Computed values

## trigonal Ti₃VC₂P₂ (P3m1, #156)
PET-OMAD-S (machine-learned potential) results
remark: without LO-TO splitting
maximum zone-center phonon frequency (no LO-TO splitting): 620 1/cm

## rhombohedral TiNbC (R3̄m, #166)
PBEsol results
remark: without LO-TO splitting
maximum zone-center phonon frequency (no LO-TO splitting): 671 1/cm

## RbCaH3 (Pm-3m)
PET-MAD-S 1.6 (machine-learned potential) results
remark: without LO-TO splitting
maximum zone-center phonon frequency (no LO-TO splitting): 1131 1/cm

## cubic Sc₂GaAl (Fm3̄m, #225)
MACE-MPA-0 (machine-learned potential) results
remark: without LO-TO splitting
maximum zone-center phonon frequency (no LO-TO splitting): 251 1/cm

## 2H-NbS₂, (0001) biaxial strain, ε = -2.4%
r2SCAN+D3(BJ) results
remark: without LO-TO splitting
maximum zone-center phonon frequency (no LO-TO splitting): 433 1/cm
measured: unstrained NbS2 (3-layer polytype, R3m): highest zone-centre phonon = 450 cm⁻¹ (Raman spectroscopy)

## tetragonal Ru₃Pt₂Ni (P4/mmm, #123)
HSE06 results
remark: without LO-TO splitting
maximum zone-center phonon frequency (no LO-TO splitting): 265 1/cm

## orthorhombic Rb₂AuAs (Cmcm, #63)
PBEsol results
remark: without LO-TO splitting
maximum zone-center phonon frequency (no LO-TO splitting): 209 1/cm

## orthorhombic NaCuSe (Cmcm, #63)
PBEsol results
remark: without LO-TO splitting
maximum zone-center phonon frequency (no LO-TO splitting): 317 1/cm

## rhombohedral Li₄CaSb₂ (R3̄m, #166)
PET-OMAD-S (machine-learned potential) results
remark: without LO-TO splitting
maximum zone-center phonon frequency (no LO-TO splitting): 401 1/cm

## trigonal Pb₅SnS₅Se (P3m1, #156), under biaxial strain of +3.6% in the (0001) plane, other dimensions fixed
PBEsol results
remark: without LO-TO splitting
maximum zone-center phonon frequency (no LO-TO splitting): 212 1/cm

## trigonal Hg₄Zn₂S₃Se₃ (P3m1, #156), under biaxial strain of -2.25% in the (0001) plane, other dimensions fixed
PET-OMAD-S (machine-learned potential) results
remark: without LO-TO splitting
maximum zone-center phonon frequency (no LO-TO splitting): 333 1/cm

## stannite Cu₂ZnSiTe₄ (I4̄2m, #121), uniaxially strained by -1.5% along [110]
r²SCAN results
remark: without LO-TO splitting
maximum zone-center phonon frequency (no LO-TO splitting): 351 1/cm

## tetragonal TiTa₂W (P4/mmm, #123), keeping the TiTa₂Cr lattice
r²SCAN results
remark: without LO-TO splitting
maximum zone-center phonon frequency (no LO-TO splitting): 263 1/cm

## LaMg2Zn2 (I4/mmm)
PET-MAD-S 1.6 (machine-learned potential) results
remark: without LO-TO splitting
maximum zone-center phonon frequency (no LO-TO splitting): 273 1/cm

## orthorhombic BeCdSeTe (Pmm2, #25), (100) biaxial strain, ε = +0.5%
HISS results
remark: without LO-TO splitting
maximum zone-center phonon frequency (no LO-TO splitting): 474 1/cm

## hexagonal W₂C₃ (P6₃/mmc, #194)
r2SCAN+D3(BJ) results
remark: without LO-TO splitting
maximum zone-center phonon frequency (no LO-TO splitting): 738 1/cm

## SbAl3As4 (P3m1)
r²SCAN results
remark: without LO-TO splitting
maximum zone-center phonon frequency (no LO-TO splitting): 362 1/cm

## LuTi2InC (P4/mmm), on the lattice of ScTi2InC
r²SCAN results
remark: without LO-TO splitting
maximum zone-center phonon frequency (no LO-TO splitting): 686 1/cm

## Be3Hg2Se3Te2 (Cm)
PET-OMat-S (machine-learned potential) results
remark: without LO-TO splitting
maximum zone-center phonon frequency (no LO-TO splitting): 497 1/cm

## tetragonal Y₂IrAgC (P4/mmm, #123)
HSE06 results
remark: without LO-TO splitting
maximum zone-center phonon frequency (no LO-TO splitting): 823 1/cm

## HgZn3Se2Te2 (P3m1), +3% uniaxial strain along [11-20]
PBEsol results
remark: without LO-TO splitting
maximum zone-center phonon frequency (no LO-TO splitting): 214 1/cm

## trigonal SnGe₂STe₂ (P3m1, #156), pressure: 2 GPa
r²SCAN results
remark: without LO-TO splitting
maximum zone-center phonon frequency (no LO-TO splitting): 221 1/cm

## monoclinic Mg₂CdHgS₃Se (Pm, #6)
r²SCAN results
remark: without LO-TO splitting
maximum zone-center phonon frequency (no LO-TO splitting): 344 1/cm

## monoclinic Ba₃MoO₆ (C2/m, #12), (001) biaxial strain, ε = -0.75%
PBEsol results
remark: without LO-TO splitting
maximum zone-center phonon frequency (no LO-TO splitting): 749 1/cm